First-principles data

1. BaSnF6 (R-3m): AFQMC on the volume (with the RPA's size correction) V0 (AFQMC) 14.85 A^3/atom, AFQMC volume correction 0.1 %, B_AFQMC 56 GPa
2. ZnAl2GeN4 (Pmn21): AFQMC on the volume (with the RPA's size correction) V0 (AFQMC) 10.98 A^3/atom, AFQMC volume correction 1.0 %, B_AFQMC 206.4 GPa
3. ilmenite-type MgGeO3 (R-3): AFQMC on the volume (with the RPA's size correction) V0 (AFQMC) 9.71 A^3/atom, AFQMC volume correction 0.1 %, B_AFQMC 188.7 GPa [measured: volume 9.67 Å³/atom (diffraction), bulk modulus 180 GPa (single crystal, high-pressure single-crystal X-ray diffraction)]
4. In2AlP3 (Imm2): AFQMC on the volume (with the RPA's size correction) V0 (AFQMC) 23.50 A^3/atom, AFQMC volume correction -1.4 %, B_AFQMC 80.2 GPa